When IrMgSrBaO₆ (#216) is calculated with r2SCAN, the bulk modulus B0 is 138 GPa. When FeCoPt (I4mm) is calculated with r2SCAN, the bulk modulus B0 is 212 GPa. When Be₄Ni₅Si₂ (#164) is calculated with r2SCAN, the bulk modulus B0 is 188 GPa. When SiTeO₄ (#11) is calculated with r2SCAN+D4, the bulk modulus B0 is 44 GPa. We ran r2SCAN on Sn₃Co₂Te₃ (#148) and found that its bulk modulus B0 is 78 GPa. We ran r2SCAN+rVV10 on Bi2O3 (P-421c) and found that its bulk modulus B0 is 42 GPa. In the lab, it shows a bulk modulus of 38 GPa (powder, synchrotron X-ray diffraction in a diamond anvil cell). When MgAg₂Te₂ (#164) is calculated with r2SCAN+rVV10, the bulk modulus B0 is 56 GPa. When InCu₃ (#221) is calculated with r2SCAN+rVV10, the bulk modulus B0 is 135 GPa. When CaO₂ (#71) is calculated with r2SCAN, the bulk modulus B0 is 102 GPa. When Au₂ZnO₄ (#141) is calculated with r2SCAN, the bulk modulus B0 is 86 GPa. We ran r2SCAN+rVV10 on Y₂Ca₅Te₇ (#139) and found that its bulk modulus B0 is 48 GPa. When Ti₅Si₃C (#193) is calculated with r2SCAN, the bulk modulus B0 is 161 GPa. When B₆C (#166) is calculated with r2SCAN, the bulk modulus B0 is 221 GPa. We ran r2SCAN on Mo₃O₇F₂ (#38) and found that its bulk modulus B0 is 190 GPa. We ran PBEsol on Mo₂V₄C₅ (#12) and found that its bulk modulus B0 is 246 GPa. When Hf4Ru7As6 (P21/m) is calculated with r2SCAN, the bulk modulus B0 is 188 GPa.